DFT results

crystal	symmetry	case	measured	functional	remark	top zone-centre optical mode [1/cm]
r-boron nitride	R3m	uniaxially strained by -1% along [112̄0]	unstrained BN (rhombohedral, ABC stacking, R3m): highest zone-centre phonon 1366 cm⁻¹ (powder, Raman spectroscopy)	rev-vdW-DF2	without LO-TO splitting	1376
Ba₃Ti₂S₇	I4/mmm	external pressure of 1 GPa	-	r²SCAN	without LO-TO splitting	335